{"formula": "monoclinic ordered MgGe0.5Sn0.5O3", "sg": "Cc", "case": "(100)-plane biaxial strain: +1%", "xc": "r2SCAN+D3(BJ)", "calculated energy gap [eV]": 2.7}
{"formula": "hexagonal Hg6MgV", "sg": "P-6m2", "xc": "DFT (PBEsol)", "magnetization M [μ_B/atom]": 0.4}
{"formula": "cubic FePd3", "sg": "Fm-3m", "xc": "vdW-DF", "remark": "doubtful: it includes the strain energy of another functional's geometry", "formation energy per atom [eV per atom]": 0.0, "measured": "FePd3 (Pm-3m): formation enthalpy = -63.99 kJ/mol (high-temperature direct synthesis calorimetry)"}
{"formula": "Ga2AlN3", "sg": "Cm", "xc": "WC", "mean atomic volume [Å³ per atom]": 11}
{"formula": "rhombohedral Al3Ni", "sg": "R-3m", "case": "(0001)-plane biaxial strain: -0.75%", "xc": "rSCAN", "DOS within ~0.2 eV of EF [states/eV per atom]": 0.280, "avg. Fermi velocity vF [10⁵ m/s]": 7.614}
{"formula": "monoclinic Ge2HfO8Si", "sg": "Pm", "case": "in the HfSn2SiO8 lattice", "xc": "DFT (r2SCAN)", "effective mass of electrons [m₀]": 0.27}
{"formula": "orthorhombic C2HfN3Ti4", "sg": "Imm2", "case": "(001)-plane biaxial strain: -2%", "xc": "PET-OMat-S (machine-learned potential)", "strain energy [meV atom⁻¹]": 14.83, "average in-plane stress (σxx + σyy)/2 (tensile > 0) [GPa]": -11.82}
{"formula": "trigonal ordered MoS0.5Se1.5", "sg": "P-3m1", "case": "P-3m1 chemical order, 5% hetero-pairs", "xc": "DFT-LDA", "remark": "doubtful: it includes the strain energy of another functional's geometry", "ΔE relative to the P3m1 configuration [meV atom⁻¹]": 1.323}
{"formula": "tetragonal Ba2GaO6Ta", "sg": "P4/mmm", "xc": "MACE-MPA-0 (machine-learned potential)", "frequency of the lowest Γ-point optical mode (negative values denote imaginary frequencies) [cm⁻¹]": 27.90}
{"formula": "hexagonal ordered Ga0.5Sc0.5N", "sg": "P-6m2", "case": "in the GaAlN2 lattice", "xc": "DFT (PBEsol)", "average nearest-neighbor distance [Å]": 1.908, "mean distance between the scandium site and the 3 closest atoms [Å]": 1.908}
{"formula": "orthorhombic Ge2IrPt", "sg": "Pmn21", "case": "under 3 GPa pressure", "xc": "rev-vdW-DF2", "DOS within ~0.2 eV of EF [states/eV per atom]": 0.149}
{"formula": "trigonal NbTa2", "sg": "P-3m1", "xc": "DFT (r2SCAN)", "formation energy per atom [eV per atom]": 0.3}
{"formula": "orthorhombic Fe2NiPt", "sg": "Pmmm", "case": "(001)-plane biaxial strain: +1%", "xc": "DFT (PBEsol)", "mean atomic volume [Å³ per atom]": 12}
{"formula": "tetragonal AgCuGa2Se4", "sg": "I-4", "case": "under 3 GPa pressure", "xc": "mBJ", "calculated min. direct gap [eV]": 1.198}
{"formula": "rhombohedral GaInNSb", "sg": "R3m", "case": "uniaxially strained by -2.4% along [0001], zero transverse strain", "xc": "DFT (PBEsol)", "average nearest-neighbor distance [Å]": 2.168, "shortest center-to-vertex distance in the Sb coordination polyhedron [Å]": 2.543, "maximum first-shell bond length around antimony [Å]": 2.802}
{"formula": "orthorhombic AgCa", "sg": "Cmcm", "xc": "DFT (PBE)", "DOS within ~0.2 eV of EF [states/eV per atom]": 0.588, "avg. Fermi velocity vF [10⁵ m/s]": 5.566}
{"formula": "α-GeTe", "case": "(0001)-plane biaxial strain: -1.6%", "xc": "GW (G₀W₀@PBE)", "calculated min. direct gap [eV]": 0.468}
{"formula": "orthorhombic As4B2Ba3", "sg": "P212121", "case": "under 4 GPa pressure", "xc": "DFT (r2SCAN)", "effective mass of electrons [m₀]": 0.58}
{"formula": "rhombohedral ordered Ge1.5Si1.5N4", "sg": "R3", "xc": "PBEsol+D3", "effective mass of electrons [m₀]": 0.37}
{"formula": "NaCdHBr2", "sg": "Pmmm", "xc": "WC", "calculated energy gap [eV]": 1.4}
{"formula": "orthorhombic N2NbZr", "sg": "Pmma", "xc": "DFT (r2SCAN)", "mean atomic volume [Å³ per atom]": 11}
{"formula": "rhombohedral CoO6RuV2", "sg": "R3", "case": "(0001)-plane biaxial strain: +2%", "xc": "DFT (r2SCAN)", "remark": "doubtful: the run may have ended in a false, metastable or unconverged electronic or spin state", "DOS within ~0.2 eV of EF [states/eV per atom]": 0.457, "spin polarisation near the Fermi level [%]": 100, "largest atomic spin magnetic moment [Bohr magnetons]": 1.601, "strain energy [meV atom⁻¹]": 12.07, "average in-plane stress (σxx + σyy)/2 (tensile > 0) [GPa]": 6.261}
{"formula": "BiSbTe3", "case": "2D sheet, in-plane strain: +3.2%, biaxial", "xc": "PBE+D3(BJ)", "strain energy [meV atom⁻¹]": 14.13, "mean in-plane stress (σxx + σyy)/2 (negative in compression) [N/m]": 2.099}
{"formula": "tetragonal ordered W0.5Mo0.5O3", "sg": "P4cc", "case": "uniaxial [001] strain of -1.5%", "xc": "SevenNet-0 (machine-learned potential)", "strain energy [meV atom⁻¹]": 1.664, "stress along the uniaxial loading direction (positive for tension) [GPa]": -2.640}
{"formula": "La2CrFeO6", "sg": "Fm-3m", "xc": "DFT (PBEsol)", "remark": "not the ground state; doubtful: it includes the strain energy of another functional's geometry", "formation energy per atom [eV per atom]": -2.6}
{"formula": "monoclinic Ag2Al5Cu3", "sg": "C2/m", "xc": "DFT (PBEsol)", "mean atomic volume [Å³ per atom]": 15}
{"formula": "rhombohedral NSr2", "sg": "R-3m", "xc": "PBE+D3(BJ)", "DOS within ~0.2 eV of EF [states/eV per atom]": 0.342, "avg. Fermi velocity vF [10⁵ m/s]": 4.423}
{"formula": "SSeW", "case": "2D sheet, uniaxial ε = +1.5% along the shortest lattice translation", "xc": "DFT (PBE)", "remark": "doubtful", "ionization potential (IP) [eV]": 5.2}
{"formula": "InSb-IV", "sg": "Cmcm", "case": "-0.8% uniaxial strain along [001]", "xc": "DFT (PBEsol)", "DOS within ~0.4 eV of EF [states/eV per atom]": 0.381, "strain energy [meV atom⁻¹]": 0.373, "stress along the uniaxial loading direction (positive for tension) [GPa]": -0.439}
{"formula": "tetragonal ordered Hf0.5Zr0.5O2", "sg": "P4/mmm", "xc": "GW (G₀W₀@PBE)", "calculated energy gap [eV]": 4.8}
{"formula": "zinc-blende CdTe", "sg": "F-43m", "xc": "Stillinger-Weber (force field)", "mean atomic volume [Å³ per atom]": 34, "measured": "volume = 34.01 Å³/atom (diffraction)"}
{"formula": "t-HfO2", "case": "(110)-plane biaxial strain: -1.5%", "xc": "DFT (PBE)", "strain energy [meV atom⁻¹]": 7.014, "average in-plane stress (σxx + σyy)/2 (tensile > 0) [GPa]": -6.555}